formula & space group & case & theory & remark & volume per atom [Å³/atom] & measured \\
\hline
FeCoPd$_4$Ni$_5$ & Cm & -3% (001) biaxial strain & r2SCAN & - & 12.1 & - \\
C10H12N2O8S2 & P-1 & - & r2SCAN+D3(BJ) & - & 10.1 & volume = 10.53 Å³/atom (diffraction) \\
CaIr$_2$In$_2$ & I4/mmm & uniaxial [001] strain of +3% & PBEsol & - & 21.2 & - \\
PbTe & P6$_3$/mmc & - & r2SCAN & - & 35.5 & PbTe (Fm-3m): volume = 33.90 Å³/atom (diffraction) \\
RuRhCo$_6$ & Pmm2 & +2% (001) biaxial strain & PBEsol & - & 11.5 & - \\
Sr$_3$Ga$_2$O$_6$ & I4/mmm & - & PBEsol & - & 13.5 & - \\
MgSc2Fe & P4/mmm & -1% biaxial strain in the (001) plane & revTPSS & - & 18.7 & - \\
AlBPSb & Pm & - & r2SCAN & - & 19.3 & - \\
Li4PtO4 & I4/m & - & HSE06 & doubtful: it relaxed to a cell whose proportions differ from the given one's by over 8% & 10.2 & - \\
Y$_6$C$_2$N & C2/m & -1.5% (010) biaxial strain & SevenNet-l3i5 (machine-learned potential) & - & 22.0 & - \\
Sc$_2$TiInO$_6$ & R3 & - & MACE-MPA-0 (machine-learned potential) & - & 11.9 & - \\
Hf$_4$Pd$_5$In & P4/mmm & - & HSE06 & - & 18.3 & - \\
WGe$_2$ & I4/mmm & +2.4% (001) biaxial strain & MS0 & - & 15.4 & - \\
La$_7$YO$_{12}$ & Pm & -0.8% (001) biaxial strain & PBEsol & - & 15.0 & - \\
AgSn & P4mm & - & PBEsol & - & 21.2 & - \\
Ca$_2$N$_2$Br & C2/c & - & PET-MAD-S 1.6 (machine-learned potential) & - & 18.2 & - \\